DFT results

Rb2UBr6 (Fm-3m, no. 225), +4.5% biaxial strain in the (001) plane; v2-sregTM; magnetic moment: 0.22 μB per atom
scheelite-type SrMoO4, at 4 GPa; HSE06; calculated smallest direct gap: 5.379 eV; hole mass (harmonic mean over directions): 2.355 m_e
VMoPt8 (P4/m, no. 83); HSEsol; calculated band gap: 0.00 eV
cubic CaVO3, on the lattice of SrVO3; r2SCAN+rVV10; density of states within about 0.2 eV of the Fermi level: 0.296 states/eV per atom; spin polarisation near the Fermi level: 92.79 %; largest spin moment on one atom: 0.876 μB
C16H20S2 (P-1, no. 2); r2SCAN+D3(BJ); lattice constant a: 6.718 Å; lattice constant b: 7.366 Å; lattice constant c: 7.732 Å; density: 1.329 g/cm³; mean distance to the nearest neighbour: 1.156 Å
Mg2SnSe4 (Fd-3m), +1.6% biaxial strain in the (001) plane; TPSS; calculated band gap: 0.00 eV
Bi6S2Te7 (C2/m, no. 12); evGW0@r2SCAN; calculated band gap: 0.74 eV
C8H12O4 (P-1), at 8 GPa; r2SCAN+D3(BJ)-ATM; electron effective mass: 2.65 electron masses
HfZr3Mo2Si4 (Amm2, no. 38), -1% biaxial strain in the (001) plane; HSE06; density of states within about 0.2 eV of the Fermi level: 0.255 states/eV per atom; energy relative to the unstrained cell: 3.842 meV/atom; mean in-plane stress, positive in tension: -3.700 GPa
Zr3Co3Zn2Hg (Amm2, no. 38), Amm2 order with 33% unlike pairs; HSE06; magnetic moment: 0.41 μB per atom
Cs2RbTl3I6 (C2/m, no. 12), -3.6% biaxial strain in the (001) plane, other dimensions held; HSE06; calculated smallest direct gap: 3.896 eV; energy relative to the unstrained cell: 10.45 meV/atom; mean in-plane stress, positive in tension: -1.041 GPa
Ba2ZnS3 (Pnma, no. 62); PET-OMat-S+D3(BJ) (machine-learned potential); volume: 26.4 Å³ per atom; vs lab value: volume = 26.74 Å³/atom (diffraction)
Sr4PBiS (I4mm, no. 107); HSE06; calculated band gap: 1.05 eV
MgAg2SiSSe3 (Cm); HSE06; lattice constant a: 8.002 Å; lattice constant b: 8.105 Å; lattice constant c: 7.202 Å; density: 4.576 g/cm³; mean distance to the nearest neighbour: 2.340 Å; β of the conventional cell: 123.4 °
Au4Zn (I4/mmm, no. 139); r2SCAN; density of states within about 0.2 eV of the Fermi level: 0.266 states/eV per atom
Sr4As2ClBr (Cmmm, no. 65), P2/m order with 62% unlike pairs; HSE06; energy relative to the P2/m order with 46% unlike pairs: 67.38 meV/atom
PdPbS2Te (C2/m); revM11; calculated smallest direct gap: 4.660 eV
Ir5Cu (P4/mmm, no. 123), on the lattice of Ni5Cu; EV93; density of states within about 0.2 eV of the Fermi level: 0.632 states/eV per atom
ZrTiVN3 (P-3m1, no. 164), P-3m1 order with 33% unlike pairs; SevenNet-0 (machine-learned potential); bulk modulus: 238 GPa
SrCu2NiF8 (P2/m, no. 10); MACE-MPA-0 (machine-learned potential) (remark: not the ground state; doubtful); lowest optical phonon at the zone centre (negative if imaginary): -183.4 cm⁻¹
Y6Ag4AlGa (C2/m, no. 12), +1.6% biaxial strain in the (010) plane; r2SCAN; longest distance from Y to its first shell of neighbours: 3.766 Å; strain normal to the (010) plane: -1.458 %
Ti3Se4Te2 (C2/m, no. 12); LDA (remark: doubtful: it includes the strain energy of another functional's geometry); formation energy: -1.03 eV per atom
BaFeMnP2 (I-4m2, no. 119); PBEsol; bulk modulus: 92 GPa
Cu8Co (I4/mmm, no. 139); PET-OMat-S (machine-learned potential); formation energy: 0.09 eV per atom